DFT results

Q: What does LDA give for NaICl2 in #166?
A: The volume per atom is 27.2 Å3/atom.

Task: estimate the PBEsol result for Pd2Co2SiGe in #187 (remark: not the ground state).
Answer: density 9.433 g/cm³, average nearest-neighbor distance ⟨dNN⟩ 2.429 Å, a-axis lattice constant 4.113 Å, unit-cell parameter c 5.185 Å and average distance from the Pd site to its 11 nearest neighbors 2.595 Å

Q: What does PBE give for Pd3MnSiGe in #62?
A: The formation energy from the elements is -0.49 eV atom⁻¹.

Q: What does PET-OMat-S (machine-learned potential) give for zinc-blende SiC (under biaxial strain of +3% in the (110) plane, other dimensions fixed)?
A: The energy relative to the unstrained structure is 30.54 meV atom⁻¹ and the average in-plane stress (tensile positive) is 14.55 GPa.

Q: What does HSE06 give for VNb2TaO10 in #6 ([010] axis strained uniaxially by +2.4%)?
A: The calculated energy band gap is 2.73 eV.

Q: What does PBE+D3(BJ) give for VMoW2S8 in #25?
A: The longest V–X distance (X = first-shell neighbor) is 2.367 Å.

Task: estimate the MACE-MPA-0 (machine-learned potential) result for D022 Al3Ti ((001)-plane biaxial strain: -3%).
Answer: energy relative to the unstrained structure 27.98 meV atom⁻¹ and average in-plane stress (tensile positive) -10.25 GPa

Q: What does MACE-MPA-0 (machine-learned potential) give for BaGeO3 in #186?
A: The formation energy from the elements is -2.31 eV atom⁻¹.

Task: estimate the optB88-vdW result for SnOS in P4/nmm.
Answer: volume per atom 16.3 Å3/atom

Task: estimate the MACE-MPA-0 (machine-learned potential) result for Cd2SSe in #115 ((110)-plane biaxial strain: -1.5%).
Answer: volume per atom 28.0 Å3/atom

Q: What does PBEsol give for Cd3Se2Te in #156 ((0001)-plane biaxial strain: +2%)?
A: The min. optical phonon freq. at Γ (imag. as negative) is 27.63 cm⁻¹.

Q: What does PBE+D3(BJ) give for BiAsS2 in #156?
A: The density is 6.201 g/cm³, the average nearest-neighbor distance ⟨dNN⟩ is 2.673 Å, the a-axis lattice constant is 3.874 Å, the unit-cell parameter c is 21.52 Å and the average distance from the S site to the atoms in its nearest-neighbour shell is 2.786 Å.

Task: estimate the r2SCAN result for CsS2 in I4/mmm.
Answer: N(E) within ~0.2 eV of EF 1.474 states/eV per atom and average vF 1.908 10⁵ m/s

Task: estimate the LDA (VWN) result for Fe in #225 (remark: doubtful).
Answer: N(E) within ~0.2 eV of EF 1.608 states/eV per atom and average vF 3.790 10⁵ m/s

Q: What does PW91 give for MoZr4N5 in #166?
A: The N(E) within ~0.2 eV of EF is 0.441 states/eV per atom.

Task: estimate the PBE result for spinel Co3S4 ([001] axis strained uniaxially by +1.6%).
Answer: volume per atom 14.4 Å3/atom
As measured, unstrained Co3S4 (Fd-3m) has a volume of 14.84 Å³/atom (diffraction).

Q: What does PBE give for a 2D slab of Pt2SnSSe5 (+1% in-plane uniaxial strain perpendicular to the shortest lattice vector, other dimensions fixed) (remark: doubtful: the k-points may have missed a band edge, or a crossing of bands)?
A: The electron affinity is 4.58 eV.

Task: estimate the PBEsol result for SnPbSTe in #160 ((0001)-plane biaxial strain: -1%).
Answer: a-axis lattice constant 4.269 Å, unit-cell parameter c 21.26 Å, density 7.208 g/cm³, average nearest-neighbor distance ⟨dNN⟩ 2.966 Å, smallest first-neighbour distance of tin 2.890 Å and longest Sn–X distance (X = first-shell neighbor) 3.114 Å

Q: What does rigid-ion Morse (force field) give for TiSnBa2O6 in #225 (under biaxial strain of +2% in the (001) plane, other dimensions fixed)?
A: The min. optical phonon freq. at Γ (imag. as negative) is 117.0 cm⁻¹.

Task: estimate the PBEsol result for Cu7Ni in #225 ((001)-plane biaxial strain: +2%).
Answer: density 9.239 g/cm³, average nearest-neighbor distance ⟨dNN⟩ 2.501 Å, smallest first-neighbour distance of copper 2.501 Å, longest Cu–X distance (X = first-shell neighbor) 2.561 Å and strain perpendicular to the (001) plane -2.861 %

Task: estimate the PBE0 result for GeSiO4 in #65.
Answer: calculated Eg^dir 5.683 eV

Q: What does LDA give for RuCoGeSi in #4?
A: The magnetic moment is 0.15 μB per atom.

Q: What does PBEsol give for AgZnPt2 in #123?
A: The a-axis lattice constant is 3.955 Å, the unit-cell parameter c is 3.820 Å, the density is 15.66 g/cm³, the average nearest-neighbor distance ⟨dNN⟩ is 2.749 Å, the smallest first-neighbour distance of silver is 2.749 Å and the longest Ag–X distance (X = first-shell neighbor) is 2.796 Å.

Q: What does GLLB-SC give for a 2D slab of SnSSe?
A: The calculated Eg^dir is 1.833 eV.

Q: What does LDA give for Bi2O3 in Fd-3m?
A: The calculated Eg^dir is 2.269 eV.
Experimentally, Bi2O3 (β, tetragonal, P-421c) has a band gap of 2.58 eV.

Task: estimate the r2SCAN result for calcite-type ScBO3 in #167 (lattice parameters set to InBO3 values).
Answer: average nearest-neighbor distance ⟨dNN⟩ 1.543 Å and average distance from the Sc site to its 6 nearest neighbors 2.166 Å

Task: estimate the PBEsol result for Al4As3P in #215.
Answer: C44 53.34 GPa, polycrystalline Poisson's ratio ν (Hill average) 0.270, empirically estimated Vickers hardness 6.211 GPa, vL (polycrystal) 6.206 km/s, isotropic aggregate VS 3.482 km/s and elastic Debye temperature θD 410.2 K

Q: What does PBE give for antiperovskite RhFe3N (remark: doubtful)?
A: The N(E) within ~0.2 eV of EF is 0.795 states/eV per atom and the spin polarization around the Fermi energy is -52.10 %.

Q: What does PBE give for Nb2LiKO6 in #146?
A: The calculated Eg^dir is 2.828 eV.

Q: What does HSE06@PBE give for MoW2O9 in #65 ((010)-plane biaxial strain: +2%)?
A: The calculated Eg^dir is 2.479 eV.

Task: estimate the HSEsol result for GaBP2 in #160 ((0001)-plane biaxial strain: -4.5%).
Answer: calculated energy band gap 0.21 eV

Q: What does PBE give for Ag2CO3 in P21/m?
A: The smallest first-neighbour distance of oxygen is 1.295 Å and the longest O–X distance (X = first-shell neighbor) is 1.313 Å.